Calculated properties

VO2 (space group I41/a) (on the lattice of NbO2) was studied in GGA-PBEsol (remark: doubtful: two programs disagree under PBEsol), where its maximum local spin moment equals 0.876 μ_B.
Co1 In2 Sc3 (space group No. 123) (at 15 GPa) was studied in LDA (remark: doubtful: the cells may be in different spin or electronic states, so their differences needn't come from the stated change), where its maximum local spin moment equals 0.251 μ_B.
Within HSE, Ba2 Fe1 O6 Pt1 (space group No. 225) is found to have a maximum local spin moment of 4.122 μ_B.
Li1 O6 Os1 Sc2 (space group No. 14) was studied in GGA-PBEsol, where its maximum local spin moment equals 1.959 μ_B.
Cd2 Fe1 Hg1 Te4 (space group No. 25) (+2.25% uniaxial strain along [010]) was studied in r²SCAN, where its maximum local spin moment equals 3.436 μ_B, its energy relative to the unstrained structure equals 2.208 meV/atom and its longitudinal stress in uniaxial tension (+) or compression (−) equals 0.938 GPa.
FeMnO3 (space group P21/m) (at 8 GPa) was studied in MGGAC, where its maximum local spin moment equals 3.828 μ_B.
Cr1 Sb1 Zr1 (space group No. 62) (+0.8% uniaxial strain along [010]) was studied in TM, where its maximum local spin moment equals 3.019 μ_B.
Within vdW-DF2, Cu1 F8 Fe2 Sr1 (space group No. 65) is found to have a maximum local spin moment of 3.824 μ_B.
Within optB88-vdW, Cl3 F1 K2 V1 (space group No. 71) (spins alternating (110) planes) is found to have a maximum local spin moment of 2.650 μ_B and an energy relative to the solution obtained from ferromagnetic initial spins of -65.56 meV per V atom.
Within LDA, perovskite SrVO3 (remark: doubtful) is found to have a maximum local spin moment of 0.181 μ_B.
Within MS0, C4H12Br4CuN2 (space group No. 15) (at 3 GPa) is found to have a maximum local spin moment of 0.535 μ_B.
Cl6 Ge1 Mn2 (space group No. 12) (spins up-down-up-down) was studied in HSE, where its maximum local spin moment equals 4.506 μ_B and its energy difference ΔE with respect to the FM-initialised solution equals -1.445 meV per Mn atom.
F6 Sr1 V1 (space group No. 12) (on the lattice of SrMoF6) was studied in BLYP, where its maximum local spin moment equals 0.931 μ_B.
Within GGA-PBEsol, GdOF (space group Cmme) is found to have a maximum local spin moment of 6.782 μ_B.
Within LDA, F6 In1 Ru1 (space group No. 166) (remark: not the ground state) is found to have a maximum local spin moment of 1.175 μ_B.
As measured, Mn1 O3 Ti1 (R3c) has an ordered moment of 3.9 μB (for Mn, at 2 K, by neutron diffraction). Within LAK, Mn1 O3 Ti1 (space group No. 161) is found to have a maximum local spin moment of 4.453 μ_B.